{"formula": "BaH2", "sg": "Pnma", "xc": "HSE", "calculated E_gap [eV]": 3.78}
{"formula": "Pb2Sn3HgSe6", "sg": "Cm", "xc": "vdW-DF2", "formation energy [eV/atom]": -0.44}
{"formula": "Rb2PtSe2", "sg": "Immm", "case": "constrained to the Rb2PtS2 lattice", "xc": "HSE", "calculated lowest direct band-gap energy E_dir [eV]": 2.821}
{"formula": "LaNiCuSi2", "sg": "I-4m2", "case": "constrained to the ZrNiCuSi2 lattice", "xc": "r²SCAN", "product of resistivity and electron mean free path along the c direction [10⁻¹⁶ Ω m²]": 10.38}
{"formula": "ordered In0.5Ga0.5S0.5Te0.5", "sg": "P-3m1", "xc": "HSE06+D3(BJ)", "calculated lowest direct band-gap energy E_dir [eV]": 0.469}
{"formula": "Cu2ZnI4", "sg": "I-42m", "case": "-1% uniaxial strain along [100]", "xc": "GGA-PBEsol", "min. optical phonon freq. at Γ (imag. as negative) [1/cm]": 50.59, "orientationally averaged electronic relative permittivity εr,∞": 5.846, "long-wavelength index of refraction (isotropic average)": 2.418}
{"formula": "Ti3Ir2Pt", "sg": "P4/mmm", "xc": "HSE", "formation energy [eV/atom]": -1.00}
{"formula": "ordered Mg0.2Cd0.4Zn0.4Te", "sg": "R3m", "xc": "PET-OMat-S (machine-learned potential)", "formation energy [eV/atom]": -0.53}
{"formula": "CaAgO2", "sg": "C2/m", "xc": "BEEF-vdW", "elastic-constant Debye temperature TD [K]": 386.6}
{"formula": "MoSi3C4", "sg": "P3m1", "xc": "MACE-MPA-0 (machine-learned potential)", "formation energy [eV/atom]": -0.07}
{"formula": "Cu2GaBTe4", "sg": "I-4", "xc": "TASK", "calculated E_gap [eV]": 1.34}
{"formula": "MgRuPdIn", "sg": "F-43m", "case": "-2.4% biaxial strain in the (111) plane", "xc": "r²SCAN", "electronic DOS in a window of about ±0.2 eV centered on the Fermi energy [states/eV per atom]": 0.381, "avg. Fermi velocity vF [10⁵ m/s]": 6.116, "strain-induced change in total energy [meV/atom]": 17.77, "average of the two in-plane principal stresses (tension taken as positive) [GPa]": -7.689}
{"formula": "ScGe2", "sg": "Cmcm", "xc": "optB86b-vdW", "electronic DOS in a window of about ±0.2 eV centered on the Fermi energy [states/eV per atom]": 0.416}
{"formula": "HfSn2GeO8", "sg": "P2/m", "xc": "GGA-PBEsol", "long-wavelength index of refraction (isotropic average)": 2.146}
{"formula": "Sc2TiRh3", "sg": "Cmmm", "xc": "GGA-PBEsol", "compression modulus [GPa]": 164}
{"formula": "wurtzite AlAs", "sg": "P63mc", "xc": "r²SCAN", "a [angstrom]": 4.005, "lattice parameter c [angstrom]": 6.589, "volumetric mass density [g/cm3]": 3.697, "average nearest-neighbor distance ⟨dNN⟩ [angstrom]": 2.456, "mean interatomic distance between arsenic and its 4 nearest neighbouring atoms [angstrom]": 2.459, "measured": "AlAs (F-43m): density = 3.79 g/cm³ (298 K)"}
{"formula": "Pd2Al", "sg": "C2/m", "xc": "PET-OMAD-S (machine-learned potential)", "remark": "without LO-TO splitting", "highest-frequency Γ mode without LO–TO splitting [1/cm]": 391}
{"formula": "MgPb2S3", "sg": "Immm", "xc": "SCAN+rVV10", "formation energy [eV/atom]": -0.93}
{"formula": "ordered Si0.5Sn0.5", "sg": "P-6m2", "case": "at a pressure of 1 GPa", "xc": "SCAN0", "calculated E_gap [eV]": 1.44}
{"formula": "Nb6Ga2C", "sg": "P4/mmm", "xc": "r²SCAN", "atomic volume [Å³ per atom]": 16.2}
{"formula": "BaAg2VS4", "sg": "I222", "xc": "r²SCAN", "electronic DOS in a window of about ±0.4 eV centered on the Fermi energy [states/eV per atom]": 0.258, "electron spin polarization in an energy window around EF [%]": 91.68, "max. atomic spin moment ms [Bohr magnetons]": 1.026}
{"formula": "FeAsTe", "sg": "P21/c", "case": "[010] axis strained uniaxially by -1%", "xc": "r²SCAN", "remark": "without LO-TO splitting", "highest-frequency Γ mode without LO–TO splitting [1/cm]": 328}
{"formula": "Cs2ThCl5I", "sg": "I4mm", "xc": "r²SCAN", "orientationally averaged electronic relative permittivity εr,∞": 2.741, "long-wavelength index of refraction (isotropic average)": 1.656, "double refraction (ne − no)": 0.025}
{"formula": "K2Li2SnTe4", "sg": "Fmm2", "case": "+3.6% equibiaxial strain in (001)", "xc": "r²SCAN", "atomic volume [Å³ per atom]": 34.2}
{"formula": "VS2", "sg": "R3m", "case": "[1-100] axis strained uniaxially by -1.2%", "xc": "rVV10", "atomic volume [Å³ per atom]": 17.7}
{"formula": "LiMgP", "sg": "R-3m", "xc": "GW (G0W0@PBEsol)", "calculated E_gap [eV]": 2.39, "measured": "LiMgP (F-43m): band gap = 2.43 eV (optical)"}
{"formula": "ZnSi", "sg": "R-3m", "xc": "MACE-MPA-0 (machine-learned potential)", "atomic volume [Å³ per atom]": 15.1}
{"formula": "1T-HfS2", "xc": "DFT-LDA", "atomic volume [Å³ per atom]": 20.7}
{"formula": "YZr3Co6Al2", "sg": "R3m", "xc": "vdW-DF3-opt1", "electronic DOS in a window of about ±0.4 eV centered on the Fermi energy [states/eV per atom]": 1.041, "alloy formation enthalpy from the R-3m parent compounds Zr2Co3Al and Y2Co3Al [meV/atom]": 18.39}
{"formula": "VTa", "sg": "Cmmm", "xc": "r2SCAN+D3(BJ)-ATM", "formation energy [eV/atom]": 0.09}
{"formula": "BeZnTe2", "sg": "I-42d", "xc": "GGA-PBEsol", "elastic-constant Debye temperature TD [K]": 270.9}
{"formula": "Ca2BiTaO6", "sg": "R-3", "xc": "r²SCAN", "atomic volume [Å³ per atom]": 14.1}